First-principles data

| formula | space group | case | theory | calculated bandgap energy [eV] | expt. |
|---|---|---|---|---|---|
| MgZnO2(010) | #26 | d_slab = 22.4 Å | r2SCAN+rVV10 | 2.09 | Mg0.5Zn0.5O (alloy): band gap 4.5 eV (film, metastable solid solution) |
| GeSe2 | #164 | - | optB88-vdW | 0.00 | GeSe2 (P21/c): band gap 2.74 eV (at an unstated temperature) |
| MgNi2Sn | #225 | - | DFT (PBE) | 0.00 | - |
| Na6CdBr8 | #225 | - | HSE03 | 4.43 | - |
| MgCl2 | - | sheet | DFT-LDA | 4.52 | - |
| WN(10-10) | #186 | d_slab = 5.0 Å | DFT-LDA | 0.00 | - |
| zinc-blende GaP | F-43m | (110) surface, 7.8 Å film | PBE0@PBE | 2.62 | bulk GaP (F-43m): band gap 2.24 eV (300 K) |
| InGaSb2(11-20) | #156 | d_slab = 8.9 Å | r2SCAN+rVV10 | 1.11 | bulk Ga0.5In0.5Sb (alloy, F-43m): band gap 0.34 eV |